The indium-vacancy pair (In_Hf–V_O) in monoclinic HfO2 (charge 0, spin 1/2, on the O site with 3 Hf at a mean 2.08 Å, about C1 symmetry, nucleus: O with 4 Hf at 2.13 to 2.32 Å, 4.11 Å from the atom with the most spin) was studied in PBEsol on HSE06 geometries (remark: this charge is never the stable one), where its isotropic ¹⁷O hyperfine coupling a equals -12.8 MHz, its axial ¹⁷O hyperfine coupling b (A∥ = a + 2b) equals -3.51 MHz, its quadrupole coupling eQVzz/h of ¹⁷O equals -0.89 MHz and its net spin on the atom (in its Voronoi cell) equals 0.053 electrons.

Within ωB97M(2)//PBE0-D3(BJ), the gas-phase reaction ZnMe(OPh) → ZnMe + OPh (remark: not checked against measurements) is found to have a bond dissociation enthalpy at 298 K of 320.0 kJ/mol.

HfRuP [P-62m] (geometry optimized at the r²SCAN level) was studied in LAK + Boltzmann transport with a constant relaxation time (remark: the same calculation in r2SCAN missed its lab check on Hall coefficients for a constant mean free path; a component's sign depends on the scattering that is assumed; so anisotropic that a polycrystal's value can lie far from the mean), where its ordinary weak-field Hall coefficient at 295 K (negative if electron-like) (field along a) equals -0.406 ×10⁻¹⁰ m³/C, its ordinary weak-field Hall coefficient at 295 K (negative if electron-like) (field along c) equals 17.2 ×10⁻¹⁰ m³/C and its ordinary weak-field Hall coefficient at 295 K (negative if electron-like) (averaged over directions) equals 5.47 ×10⁻¹⁰ m³/C.

the N(CH3)2(ads) layer on C49-TiSi2(021) (Si-term., a < c < b) (lateral cell area: 1.36 nm²) was studied in optB88-vdW//rev-vdW-DF2 (remark: not checked against measurements), where its mean formation energy per adsorbate (0.7 per nm², against CH4(g), NH3(g) and H2(g)) equals 0.61 eV, its mean formation energy per adsorbate (1.5 per nm², against CH4(g), NH3(g) and H2(g)) equals 0.65 eV, its mean formation energy per adsorbate (2.2 per nm², against CH4(g), NH3(g) and H2(g)) equals 0.82 eV, its mean formation energy per adsorbate (2.9 per nm², against CH4(g), NH3(g) and H2(g)) equals 0.91 eV, its mean formation energy per adsorbate (3.7 per nm², against CH4(g), NH3(g) and H2(g)) equals 1.00 eV and its mean formation energy per adsorbate (4.4 per nm², against CH4(g), NH3(g) and H2(g)) equals 1.08 eV.

4-atom Ir nucleus on an Ag(111) substrate (most stable 3D or vertical isomer) was studied in r2SCAN+rVV10, where its shortest Ir-Ir distance within the cluster equals 2.37 Å, its shortest distance to a surface Ag atom equals 2.66 Å, its net Bader charge on the cluster equals -0.35 e, its net Hirshfeld spin moment on the cluster equals 3.0 μB and its adhesion energy against the free cluster frozen in this shape (positive if bound) equals 6.80 eV.

an N dangling bond (backed by two Si) near the interface of Si3N4 on the polar faces of GaN (3.3 Å into the amorphous Si3N4 from interface 2, the N face, (000-1), of GaN against Si3N4, total charge 0, reaction: N-H → bare N + H on a nearby anion) was studied in RPBE (remark: one path at one site in one model; not checked against measurements), where its reverse barrier equals 0.35 eV.

Within r2SCAN+rVV10, the S/Ru(0001) adsorption system (θ_S = 1/4 ML) (remark: the added element's arrangement is assumed) is found to have a d-band centre of top-layer Ru relative to the Fermi level of -1.73 eV.

splitting of chemisorbed Al(C2H5)Cl into adsorbed Al(C2H5) and a chlorine adatom on Al-terminated θ-CuAl2(001) was studied in harmonic transition-state theory on optB88-vdW//rev-vdW-DF2 (remark: the same calculation in rev-vdW-DF2 missed its lab check on barriers), where its log10 of the forward rate constant in s⁻¹ (200 °C) equals 8.3, its log10 of the forward rate constant in s⁻¹ (300 °C) equals 9.2, its log10 of the forward rate constant in s⁻¹ (400 °C) equals 9.8 and its log10 of the backward rate constant in s⁻¹ (300 °C, per site at unit coverages) equals 11.0.

Within CCSD(T)//ωB97X-D3(BJ), the gas-phase negative-ion formation process WO + e⁻ → O⁻ + W (remark: not checked against measurements; some of this molecule's thresholds have a large triples correction; includes a large, rough spin-orbit shift; a ground state's spin is unsure) is found to have a thermochemical threshold energy at 0 K of 6.01 eV.

Within r2SCAN+rVV10, P42/nmc tetragonal Hf0.5Zr0.5O2 containing 3.12% magnesium and 3.12% tungsten on the metal sites (fully relaxed, single Hf15Zr15MgWO64 SQS) is found to have a volume per cation site of 33.31 Å³.

Within DD-RSH-CAM, carbon in an interstitial position (C_i) in α-Si3N4 [P31c] (remark: a lower state may be missing; this method missed its lab check) is found to have a transition level above valence band (+2/+1) of 2.32 eV, a transition level below conduction band (+2/+1) of 4.93 eV, a transition level above valence band (+1/0) of 2.84 eV, a transition level below conduction band (+1/0) of 4.41 eV, a transition level above valence band (0/-1) of 3.67 eV and a transition level below conduction band (0/-1) of 3.58 eV.

Within LAK ΔSCF on r2SCAN geometries, an added O atom (bonded to 1 Hf at 2.00 Å and 2 W at 2.03 to 2.09 Å; 1.5 Å into the monoclinic HfO2(010) from the electrode's outer plane) at interstitial O (1.5 Å into the monoclinic HfO2(010) from the electrode's outer plane) in a stack of W(110)/monoclinic HfO2(010)/W(110) with an excess of 5.6 O atoms nm⁻² (remark: atoms' shifts narrowly missed their lab check; one small model of the interface; the shift's zero is unsure by a few tenths of an eV) is found to have a core-level O 1s binding-energy shift (relative to the mean line 3 to 5.5 Å from the metal in the monoclinic HfO2(010) without the defect) of -0.82 eV.

Within r²SCAN, an H at an O vacancy site in amorphous In Ga oxide with In and Ga in the atomic ratio 2:1 (q = +1, H–In = 1.82 and 2.22 Å, nearest O at 2.64 Å from H) (remark: a learned potential made the glass; this method's wavenumbers just missed their lab check) is found to have a highest harmonic wavenumber of H of 1439 cm-1 and a Bader charge of H of -0.45 e.

SrTiO3 [Pm-3m] (cubic perovskite structure) was studied in r²SCAN (remark: in r2SCAN the structure is unstable, or nearly so, even before it's strained), where its lattice constant a equals 3.906 Å. In experiments on it, a = 3.905 Å (cubic perovskite, single crystal, XRD).

gaseous RuO (name: ruthenium monoxide) was studied in ωB97M-V//ωB97X-D3(BJ) (remark: the triplet is spin-contaminated, so the true gap may differ much), where its electronic energy of the triplet relative to the quintet equals 0.38 eV.

polar orthorhombic (Pca21) Hf0.5Zr0.5O2 with Lu on 6.25% of the cation sites and compensating vacancies on 1.56% of the O sites (σ = 0, one Hf15Zr15Lu2O63 SQS supercell, coherent polarization reversal with polar/spacer layer exchange) was studied in LDA (remark: not checked against measurements), where its switching barrier equals 45.0 meV per formula unit, its energy of the reversed state relative to the start, with the dopants left in place equals 15.8 meV per formula unit and its spontaneous polarization (half the charge switched along c) equals 51.8 μC/cm².

Within HSE06 on r2SCAN geometries, an O atom (neighbours Ga at 1.84 Å (which has 3 O), Zn at 1.91 Å (4 O), Zn at 1.92 Å (4 O); 3.19 Å from the defect) at an O vacancy (charge +1; the missing O was bonded to 1 In and 2 Ga; nearest metals Ga at 1.7 Å, In at 2.7 Å, Ga at 2.9 Å, Ga at 3.0 Å and Zn at 3.1 Å) in amorphous InGaZnO_x (In/Ga/Zn molar ratio 1/2/1) (remark: not checked against measurements; a learned potential made the glass; this form is never the stable one in HSE06) is found to have an isotropic ¹⁷O hyperfine coupling of -45.9 MHz, a principal ¹⁷O hyperfine value (smallest in size) of -35.7 MHz, a principal ¹⁷O hyperfine value (middle in size) of -35.9 MHz and a principal ¹⁷O hyperfine value (largest in size) of -66.1 MHz.

Ca/Hf co-substituted wurtzite AlN with cation-site fractions of 16.7% Ca and 16.7% Hf (single-domain (0001) epitaxial film, -2% biaxial strain, alloy modeled by one Al32Ca8Hf8N48 SQS) was studied in PBEsol (remark: not checked against measurements), where its piezoelectric constant e33 equals 1.36 C/m², its piezoelectric constant e31 equals -0.82 C/m², its piezoelectric constant e15 equals -0.49 C/m² and its piezoelectric constant e31,f of a clamped film equals -1.48 C/m².

Within r²SCAN, an O atom (bonded to 1 In, 1 Ga and 1 Zn; 2.51 Å from the defect) at interstitial H (charge -1; as H on metal; nearest metals Zn at 1.7 Å, Ga at 1.7 Å, Zn at 2.9 Å, Zn at 3.0 Å and In at 3.3 Å) in amorphous InGaZnO_x (In/Ga/Zn molar ratio 1/1/2) (remark: such values missed their lab check; a learned potential made the glass; usually not the lowest form at this charge; includes a lasting rearrangement of the glass) is found to have a quadrupole coupling C_Q of ¹⁷O of 6.04 MHz and a field-gradient asymmetry η of 0.20.

Within r2SCAN+rVV10, Li/In co-substituted wurtzite ZnO with cation-site fractions of 4.17% Li and 4.17% In (unstressed, one Zn44Li2In2O48 SQS, uniform polarity inversion across the flat-layer hexagonal state) (remark: not checked against measurements) is found to have a switching barrier of 88.1 meV per formula unit, an energy of the reversed state relative to the start, with the dopants left in place of 0.5 meV per formula unit and a spontaneous polarization (half the charge switched along c) of 84.0 μC/cm².

Within ωB97M-V/C-PCM//B3LYP-D4, Ge-H scission by H2O (aq., Ge(SiH3)2(OH)-H cluster for SiGe) (3 additional explicit water molecules, pure water, direct pathway without an adduct) (remark: this method missed its lab check; the change with temperature is unreliable; ωB97M-V's barriers for Ge and SiGe are far above those from measured etch rates) is found to have a log10 of the Eyring rate per bond in s⁻¹ (80 °C, in pure water) of -13.2 and a log10 of the Eyring rate per bond in s⁻¹ (160 °C, in pure water) of -9.9.

Within transition-state theory on r2SCAN+rVV10, the reaction [C6H17N2Si]* + Mo(MeCp)(CO)2(NO) → [C6H17N2Si]Mo(MeCp)(CO)(NO)* + CO (Mo(MeCp)(CO)2(NO) = dicarbonyl(methylcyclopentadienyl)(nitrosyl)molybdenum) at a full inhibitor layer of bis(dimethylamino)dimethylsilane (bound by SiMe2(NMe2)2 → SiC6H17N2* + ½ H2; 2.0 per nm²) on clean Mo(110) (at a gas pressure of 10 Pa, in a 1.54 nm² simulation cell) (remark: not checked against measurements; an unconfirmed saddle; the separated products may be too high; with estimated vibrations) is found to have a log10 of the net rate per site in s⁻¹, ignoring competing reactions (150 °C) of -24.2, a log10 of the net rate per site in s⁻¹, ignoring competing reactions (250 °C) of -20.5 and a log10 of the net rate per site in s⁻¹, ignoring competing reactions (350 °C) of -17.9.

Within HSE06 on r2SCAN+rVV10 geometries, Sc-substituted GaN (layered hexagonal, no buckling allowed, 25 cation% Sc in total, packed plane by plane into adjoining basal planes) (Ga36Sc12N48 cell at its equilibrium lattice parameters) (remark: not checked against measurements) is found to have a highest filled level relative to the wurtzite phase's (aligned at the anions) of 0.49 eV and a lowest empty level relative to the wurtzite phase's (aligned at the anions) of -0.50 eV.

Within PBE0-D3(BJ)//ωB97X-D3(BJ), gaseous GaMe(vinyl) (name: methyl(vinyl)gallium) (remark: not checked against measurements) is found to have a vertical ionization energy of 7.09 eV, an adiabatic ionization energy of 5.96 eV, a vertical electron affinity of 0.55 eV, an adiabatic electron affinity of 1.05 eV and an anion vertical detachment energy of 1.37 eV.